compound, space group, system, theory, remark, result, lab value
Fe-Co-Pt-Ni compound Fe4Co2PtNi3, Amm2, -, PBEsol, -, formation enthalpy -0.1 eV/atom, -
Pt-Ag-Sn compound Pt4Ag3Sn, I4/mmm, -2.4% (110) biaxial strain, PBEsol, -, strain-induced change in total energy 14.79 meV per atom; average in-plane stress (σxx + σyy)/2 (tensile > 0) -6.009 GPa, -
La2TiN2S2, I4/mmm, -, SCAN+rVV10, -, computed direct band gap 0.697 eV, -
Sc2STe2, R-3m, +0.8% (0001) biaxial strain, HSE06, -, computed bandgap 0.6 eV, -
Sc2Mn2Ga2C, C2/m, -, SOGGA, -, "near-Fermi-level density of states (DOS, window half-width ≈ 0.2 eV) 0.611 states/eV per atom", -
BiVH6 (bismuth vanadium hydride), R-3, -, PBEsol, -, formation enthalpy 0.4 eV/atom, -
Al5N3P2, I4/mmm, on the lattice of Al5N3As2, HSE06, -, computed bandgap 0.0 eV, -
Hf-V-Rh compound Hf2V3Rh, R-3m, +0.5% (0001) biaxial strain, r²SCAN, -, V/N 16 A^3/atom, -
ordered Mg0.5Zn0.5LaIn, Immm, -, HSE06, -, formation enthalpy -0.4 eV/atom, -
W3In, P4/mmm, -, HSE06, -, V/N 17 A^3/atom, -
C14H12Cl6Si2, P-1, at 0.5 GPa, PET-OMat-S+D3(BJ) (machine-learned potential), -, V/N 13 A^3/atom, "C14H12Cl6Si2 (P-1) at ambient pressure: volume 13.78 Å³/atom (293 K, diffraction)"
Ga5AlP2As4, Pmm2, -, PBEsol, -, K0 75 GPa, -
YSc2GaN4, P1, Cm order with 54% unlike pairs, PBEsol, doubtful: it relaxed to a cell whose proportions differ from the given one's by over 8%, V/N 12 A^3/atom, -
L12 Fe3Pt, Pm-3m, +1% (111) biaxial strain, LAK, -, "near-Fermi-level density of states (DOS, window half-width ≈ 0.2 eV) 0.616 states/eV per atom; Fermi-surface average of vF 3.829 10⁵ m/s; degree of spin polarisation around EF -69.84 %; max. atomic spin moment ms 3.122 μ_B", "unstrained Fe3Pt (ordered fcc, Pm-3m): ordered moment 2.7 μB (for Fe)"
ZnSnP14, Pnma, -, r2SCAN0, -, computed direct band gap 2.740 eV, band gap 1.6 eV
TaPbSe2 (tantalum lead selenide), P63/mmc, -, PBEsol, -, stiffness matrix element C33 161.5 GPa; stiffness matrix element C44 6.22 GPa; isotropic Poisson ratio (VRH) 0.341, -
Ba2FeTaO6 (barium iron tantalum oxide), P4/mmm, -0.8% (001) biaxial strain, PBEsol, not the ground state, computed bandgap 0.0 eV, -
ordered GeSe0.75Te0.25, R3m, -, r²SCAN, -, formation enthalpy 0.0 eV/atom, -
KNaBeGeCl6, R3, -2% (0001) biaxial strain, PET-OMat-S+D3(BJ) (machine-learned potential), -, V/N 27 A^3/atom, -
Ba2HfO4 (barium hafnium oxide), I4/mmm, -, BEEF-vdW, -, stiffness matrix element C33 178.2 GPa; stiffness matrix element C44 46.25 GPa; isotropic Poisson ratio (VRH) 0.268; polycrystalline longitudinal sound velocity 5.100 km s⁻¹; aggregate shear-wave velocity VS 2.871 km s⁻¹; θD^el 369.2 K, -
Ba2ZrPdO6, Fm-3m, -, WC, -, computed bandgap 1.2 eV, -
ordered MgS0.25Se0.5Te0.25, I-42m, -, PET-MAD-S 1.6 (machine-learned potential), -, G_VRH 17.55 GPa; Hill-averaged Young's modulus 46.79 GPa; stiffness matrix element C11 60.42 GPa; stiffness matrix element C12 39.66 GPa; stiffness matrix element C13 40.07 GPa; stiffness matrix element C33 59.50 GPa, -
Be2SnPbAs4 (beryllium tin lead arsenide), I-4, -, PET-OMAD-S (machine-learned potential), without LO-TO splitting, highest Γ-point phonon frequency 542 1/cm, -
Ca2RhZnO6 (calcium rhodium zinc oxide), C2/m, P = 5 GPa, r²SCAN, -, distance from Rh to its farthest first-shell neighbor 1.916 Å; change in cell volume -3.099 %, -
Pt-Pd-Fe compound Pt2PdFe3, P3m1, -, WC, -, magnetization M 1.6 μB per atom, -
C4Br2F6Te, C2/c, -, HSE06+D3, -, lattice parameter along the a axis 9.507 Å; b lattice parameter 11.92 Å; cell parameter along the c axis 9.230 Å; theoretical density 2.977 g/cm³; average nearest-neighbor distance 1.586 Å; angle β between the conventional lattice vectors a and c 106.5 deg, -
GeSeTe, P21/m, -, HSE06, doubtful: it includes the strain energy of another functional's geometry, formation enthalpy -0.1 eV/atom, -
Sr-Ir-Pt-Tl compound Sr2IrPt3Tl4, P-4m2, -, PBEsol, -, "near-Fermi-level density of states (DOS, window half-width ≈ 0.2 eV) 0.449 states/eV per atom", -
Mn-Pt-Zn compound MnPt4Zn3, Pmmm, -, BEEF-vdW, -, magnetization M 0.6 μB per atom, -
BaLi4Bi2, R-3m, -, PET-OMat-S (machine-learned potential), -, formation enthalpy -0.7 eV/atom, -
Li2CdSiS2Se2, C2, -, HSE06, -, computed direct band gap 3.374 eV; hole effective mass (harmonic mean over directions) 1.283 m_e; G_VRH 19.25 GPa; Hill-averaged Young's modulus 50.05 GPa; isotropic Poisson ratio (VRH) 0.300; polycrystalline longitudinal sound velocity 4.369 km s⁻¹, -
Pt-Co-In compound Pt2Co3In3, P-62m, -, PBEsol+DMFT, -, largest local d moment surviving at long times in the paramagnet 1.237 μ_B; maximum instantaneous local moment of a d shell 1.725 μ_B; mass enhancement factor 4.086, -